ordered Mg0.75Zn0.25O in C2/m, No. 12, biaxially strained by -3.6% in the (001) plane by DFT-PBEsol → energy relative to the unstrained structure 29.46 meV atom⁻¹, avg. in-plane stress (+ = tension) -14.57 GPa
ZnAl2SiO6 in P-3m1, at 3 GPa by DFT (LDA) → electron band mass 0.44 m_e
CsCl-type ZrRu by AM05 → atomic volume 16.8 Å³/atom; vs experimental value: volume = 17.21 Å³/atom (diffraction)
Zr5Al2C3 in R-3m, -2.4% uniaxial strain along [0001] by SCAN → atomic volume 16.2 Å³/atom
Nb2CoCuSn2 in P3m1 by PET-OMat-S (machine-learned potential) → wavenumber of the lowest-lying optical phonon at the Brillouin zone centre (negative if imaginary) 103.0 cm^-1
CsGeI2Br in Pmmm by DFT-r2SCAN → wavenumber of the lowest-lying optical phonon at the Brillouin zone centre (negative if imaginary) -118.4 cm^-1
Co2 Ir1 Ru1 in P4/mmm, No. 123 by DFT (LDA) (remark: doubtful: it includes the strain energy of another functional's geometry) → formation energy per atom 0.10 eV per atom
B2 Co1 Fe1 in Pmn21, No. 31 by SevenNet-0 (machine-learned potential) → atomic volume 7.8 Å³/atom
As1 Fe1 Mn1 in P-62m, No. 189 by LAK → mean density of states in a window of roughly ±0.2 eV centred on E_F 0.410 states/eV per atom, degree of spin polarisation around E_F 24.56 %, largest on-site spin moment 3.447 Bohr magnetons; vs experimental value: As1 Fe1 Mn1 (Cu2Sb type, P4/nmm): ordered moment = 3.6 μB (for Mn, M(II) site, mainly Mn)
Ge1 Ni1 Re1 in F-43m, No. 216 by DFT-PBEsol (remark: doubtful: differences from other cells or methods may come from unequal k-meshes, smearings or other settings; without LO-TO splitting) → top zone-centre optical mode 241 cm^-1
Mg1 N2 Si1 in R3m, No. 160, biaxially strained by +3% in the (0001) plane by DFT-PBE → electron band mass 0.23 m_e
Al1 Ir1 Mo2 in P4/mmm, No. 123 by PET-OMat-S (machine-learned potential) → wavenumber of the lowest-lying optical phonon at the Brillouin zone centre (negative if imaginary) 118.8 cm^-1
Al2 Bi1 La1 O6 in P42/mcm, No. 132 by DFT-r2SCAN → electron band mass 0.49 m_e
Bi1 Sb2 Se3 in P3m1, No. 156 by PBE+D3(BJ) → atomic volume 27.6 Å³/atom
L10 PtZn, biaxially strained by -3.6% in the (001) plane by PW91 → mean density of states in a window of roughly ±0.2 eV centred on E_F 0.257 states/eV per atom, average band velocity magnitude at E_F 10.96 10⁵ m/s
rock-salt PbTe in Fm-3m by DFT-PBEsol → K_0 45 GPa; vs experimental value: bulk modulus = 41 GPa (cubic, polycrystal, 293 K)